Formula	Symmetry	System	Functional	Result	measured
MgGeP2	I-42d	-	r²SCAN	a 5.757 angstrom; c 10.62 angstrom; calculated density 2.999 g cm⁻³; average nearest-neighbour interatomic distance 2.383 angstrom	MgGeP2 (sphalerite, F-43m): density 2.92 g/cm³ (298 K, X-ray)
TmBi2O4I	P4/mmm	-	GGA-PBEsol	a 3.872 angstrom; c 9.511 angstrom; calculated density 9.056 g cm⁻³; average nearest-neighbour interatomic distance 2.416 angstrom	a = 3.883, c = 9.554 Å (diffraction)
ErOF	P4/nmm	-	GGA-PBEsol	a 3.352 angstrom; c 6.000 angstrom; calculated density 9.967 g cm⁻³; average nearest-neighbour interatomic distance 2.266 angstrom	ErOF (phase not stated): density 8.65 g/cm³
InPS3Se	P1	under uniaxial strain of -3% in the [001] direction	r²SCAN	a 5.838 angstrom; length of lattice vector b 5.925 angstrom; c 5.918 angstrom; calculated density 3.461 g cm⁻³; average nearest-neighbour interatomic distance 2.150 angstrom; distance from sulfur to the closest atom in its first coordination shell 2.043 angstrom	-